rock-salt HfN (Fm-3m, cubic) | GGA-PBE | density of states within about 0.4 eV of the Fermi level 0.303 states/eV per atom
AgCuClBr (P3m1, trigonal) | PET-MAD-S 1.6+D3(BJ) (machine-learned potential) | formation energy -0.51 eV per atom
face-centered cubic Au, (111) slab, 12.0 Å thick film | GGA-PBEsol | work function 5.30 eV; vs expt.: work function 5.49 eV (fcc, (111) face, 78 K, STS dz/dV)
CuNiSe2 (copper nickel selenide) (P3m1, trigonal), neutral nickel monovacancy (next to 3 Ni and 3 Se), 36 atoms per supercell, pure elements as reference | LDA (remark: doubtful: it includes the strain energy of another functional's geometry) | formation energy 0.47 eV
Al4GeO8 (C2/m, monoclinic) | MACE-MPA-0+D3(BJ) (machine-learned potential) | bulk modulus 172 GPa
WMoGe2Si2 (C2/m, monoclinic), (100) slab, 12.1 Å thick film | GGA-PBE | work function 4.47 eV
InGa2As3 (Imm2), (010) surface, 18.7 Å film | r²SCAN | ionization energy 5.11 eV
AlIn2Ga2P5 (aluminum indium gallium phosphide) (I-4m2, tetragonal), arsenic substitutional on phosphorus (next to 4 In), 1/25 substitution | GGA-PBE | substitution energy 0.15 eV